Computed values

| Compound | Space group | System | Method | Remark | Result | experiment |
|---|---|---|---|---|---|---|
| orthorhombic CdF7Na2V | Imma | - | r2SCAN | - | highest spin moment of any atom 1.850 μ_B | - |
| monoclinic H2NiO5S | C2/c | +2% strain applied along the [001] axis | PBE | - | highest spin moment of any atom 1.639 μ_B; strain energy per atom 0.912 meV per atom; applied uniaxial stress (σ > 0 for tension) 1.791 GPa | - |
| orthorhombic B3Co7Zn5 | Pmma | - | PBE | - | highest spin moment of any atom 0.000 μ_B | - |
| hexagonal Cl3Co2N3Sc2 | P-6m2 | - | PBE | not the ground state; doubtful | highest spin moment of any atom 1.955 μ_B | - |
| BaMn2As2 | I4/mmm | -0.5% biaxial strain in the (001) plane | PBEsol | - | highest spin moment of any atom 3.180 μ_B; strain energy per atom 0.378 meV per atom; mean in-plane stress σ∥ (positive = tensile) -0.489 GPa | unstrained BaMn2As2 (ThCr2Si2 type, I4/mmm): ordered moment 3.9 μB (for Mn) |
| RbInNi2F10 | Pmma | - | PBE+U | - | highest spin moment of any atom 2.280 μ_B | - |
| Mn2Ni2OF6 | Fd-3m | - | r2SCAN | - | highest spin moment of any atom 4.610 μ_B | - |
| hexagonal Al2Fe3Lu | P-62m | - | PBE | - | highest spin moment of any atom 2.040 μ_B | - |
| MoTaS3Se | P-6m2 | on the lattice of MoReS3Se | PBE | - | highest spin moment of any atom 0.000 μ_B | - |
| tetragonal MgMnTe2 | P-4m2 | - | r2SCAN | not the ground state | highest spin moment of any atom 4.399 μ_B | - |
| monoclinic cuprous chromite | C2/m | biaxially strained by +0.5% in the (001) plane | PW91 | - | highest spin moment of any atom 2.701 μ_B | unstrained CuCrO2 (R-3m): ordered moment 2.8 μB (single crystal, for Cr, 5 K, neutron diffraction) |
| monoclinic CrO8TlV2 | P2_1/m | - | r2SCAN | - | highest spin moment of any atom 1.140 μ_B | - |
| LiFeAsO4 | Pnma | on the lattice of LiFePO4 | rSCAN | - | highest spin moment of any atom 3.647 μ_B | - |
| TiHf2NbO8 | P2 | +1.5% uniaxial strain along [010] | PBE | - | highest spin moment of any atom 0.353 μ_B | - |
| monoclinic Cs4K2Mn2O7 | P2_1/c | - | r2SCAN | - | highest spin moment of any atom 2.780 μ_B | - |
| RbFeTa2O7 | Pmc21 | - | r2SCAN | - | highest spin moment of any atom 4.060 μ_B | - |